PBE+D2 gives Mn$_{4}$O$_{3}$S$_{3}$ (#155) a magnetic moment of 0.00 μB/atom. DFT (LDA) gives cobalt magnesium germanide (Co$_{4}$MgGe) (#187) (pressure: 10 GPa) a magnetic moment of 0.50 μB/atom. DFT (PBE) predicts that lithium cobalt oxide (LiCo$_{2}$O$_{4}$) (#10) ([010] axis strained uniaxially by +1.5%) (remark: doubtful) has a magnetic moment of 0.01 μB/atom. DFT (PBEsol) predicts that MnRhNiSn intermetallic (#216) (biaxial ε$_{∥}$ = +3%, (111) plane) has a magnetic moment of 1.07 μB/atom. In experiments on unstrained MnRhNiSn (L2_1 Heusler, Fm-3m), the saturation moment per atom is 1.01 μB. revPBE predicts that Ni$_{3}$Pd intermetallic (#225) has a magnetic moment of 0.55 μB/atom. In the lab, Ni0.75Pd0.25 (alloy, Fm-3m) shows a saturation moment per atom of 0.59 μB. DFT (PBEsol) gives MnZnAl4Te8 (C2) (-0.5% biaxial strain in the (001) plane) a magnetic moment of 0.36 μB/atom. DFT (LDA) gives titanium chromium nitride (Ti$_{2}$CrN$_{3}$) (#164) (+2.25% shear deformation between [1$\bar{1}$00] and [0001]) a magnetic moment of 0.35 μB/atom. PBE+U gives zinc cobalt nickel oxide (Zn$_{2}$Co$_{3}$NiO$_{8}$) (#166) a magnetic moment of 0.07 μB/atom. DFT (PBE) predicts that tantalum vanadium tungsten oxide (TaV$_{2}$WO$_{8}$) (#35) (lattice parameters set to TaNb$_{2}$WO$_{8}$ values) has a magnetic moment of 0.26 μB/atom. DFT (PBE) predicts that Co (#225) has a magnetic moment of 1.60 μB/atom. Experiment gives it a saturation moment per atom of 1.7 μB (close-packed cubic). SCAN predicts that titanium tantalum oxide (TiTaO$_{4}$) (#65) has a magnetic moment of 0.13 μB/atom. DFT (PBE) gives V3C2F (P-4m2) (+2.4% biaxial strain in the (001) plane) a magnetic moment of 0.32 μB/atom. DFT (PBEsol) predicts that FeNbO4 (Cmmm) (+2% biaxial strain in the (001) plane, other dimensions held) (remark: not the ground state) has a magnetic moment of 0.82 μB/atom. DFT (LDA) predicts that ReVS4 (P-3m1) has a magnetic moment of 0.04 μB/atom. DFT (r2SCAN) gives chromium niobium fluoride (CrNbF$_{6}$) (#139) (biaxial ε$_{∥}$ = +1.5%, (001) plane) a magnetic moment of 0.38 μB/atom. DFT (r2SCAN) gives cobalt indium manganese oxide (CoInMnO$_{4}$) (#15) a magnetic moment of 0.71 μB/atom. DFT (PBEsol) gives Mn$_{3}$Ga intermetallic (#223) (+1% [111] uniaxial strain, lateral dimensions fixed) a magnetic moment of 0.24 μB/atom. Experimentally, unstrained Mn3Ga (D022, I4/mmm) has a saturation moment per atom of 0.26 μB. DFT (PBE) gives TiVO3 (R3c) (-0.8% biaxial strain in the (11-20) plane) a magnetic moment of 0.59 μB/atom. DFT (PBE) predicts that Ga$_{3}$Fe$_{3}$N$_{4}$Cl$_{4}$ (#44) has a magnetic moment of 0.83 μB/atom. DFT (PBEsol) predicts that Co$_{2}$MnTi intermetallic (#225) has a magnetic moment of 1.22 μB/atom. DFT (PBE) predicts that FeAl intermetallic (#221) ([001] axis strained uniaxially by +2%) has a magnetic moment of 0.37 μB/atom. DFT (PBEsol) gives a two-dimensional structure of vanadium tin selenide (VSnSe$_{4}$) (in-plane uniaxial ε = -2%, ⊥ shortest lattice translation) (remark: doubtful) a magnetic moment of 0.10 μB/atom. DFT (r2SCAN) predicts that V$_{4}$Pd$_{2}$O$_{9}$F$_{2}$ (#12) has a magnetic moment of 0.17 μB/atom. WC predicts that post-perovskite CoNaF$_{3}$ has a magnetic moment of 0.60 μB/atom.